Computed values

r²SCAN+rVV10 gives MnRuNiGa (I-4m2, tetragonal) a calculated VBM–CBM gap of 0.00 eV.
HSE06 predicts that Al5P3BiSb (R3m) (+3.6% shear strain between [1-100] and [0001]) (remark: doubtful) has a calculated VBM–CBM gap of 0.25 eV.
As measured, unstrained Ag2CdSiS4 (Pmn21) has a band gap of 2.56 eV (powder, diffuse reflectance). HSE06 gives wurtz-stannite Ag2CdSiS4 (+2.4% (010) biaxial strain) a calculated VBM–CBM gap of 2.18 eV.
TASK predicts that GdTaO4 (P2/c) has a calculated VBM–CBM gap of 5.10 eV.
MS2 gives YAgO (P4/nmm) (on the lattice of LaAgO) a calculated VBM–CBM gap of 0.00 eV.
DD-r²SCANH predicts that CaTlSbBr2Cl4 (C2) (+3% uniaxial strain along [001]) has a calculated VBM–CBM gap of 4.73 eV.
WC predicts that LaAl2Si2 (P-3m1, trigonal) has a calculated VBM–CBM gap of 0.00 eV.
GW (G0W0@HSE06) predicts that Cs2SnBrI3 (Immm, orthorhombic) has a calculated VBM–CBM gap of 2.15 eV.
HSE06 gives BeZn5O6 (P31m) a calculated VBM–CBM gap of 3.09 eV.
HSE06 predicts that InCu2Bi (Pmmn) has a calculated VBM–CBM gap of 0.00 eV.
HISS predicts that Sr4ZrPb3O12 (P-1, triclinic) (+1.6% (010) biaxial strain) has a calculated VBM–CBM gap of 2.60 eV.
vdW-DF-cx gives Rh5Al3 (Cmmm, orthorhombic) a calculated VBM–CBM gap of 0.00 eV.
HSE06 predicts that HfZrRh6 (P4/mmm, tetragonal) has a calculated VBM–CBM gap of 0.00 eV.
HSE06 predicts that Lu2S2Se (Immm, orthorhombic) has a calculated VBM–CBM gap of 2.65 eV.
HISS gives In3Ga4P7 (R3m) (on the lattice of In3Ga4As7) a calculated VBM–CBM gap of 1.32 eV.
HISS gives PtRhCu2 (Cmmm) a calculated VBM–CBM gap of 0.00 eV.